DFT results

Ge1 Ir2 La1 P1 in P4/nmm, no. 129, (1 0 0) slab, 8.3 Å thick film by DFT-HSE06 => DOS within ~0.2 eV of EF 0.356 states/eV per atom
C1 Ge2 Si7 in R3m, no. 160, (11-20) slab, 7.5 Å thick film by DFT-PBEsol => DOS within ~0.2 eV of EF 0.317 states/eV per atom
Ni (nickel) in R-3m, no. 166 by DFT-HSE06 => DOS within ~0.2 eV of EF 0.369 states/eV per atom, spin polarization near the Fermi level -42.09 %, highest spin magnetic moment among all atomic sites 1.046 μ_B; vs lab value: Ni (Fm-3m): ordered moment 0.6 μB (for Ni, reduced to saturation at 0 K)
TaBSe in R-3m, sheet, 1 layer by HSEsol => DOS within ~0.2 eV of EF 0.156 states/eV per atom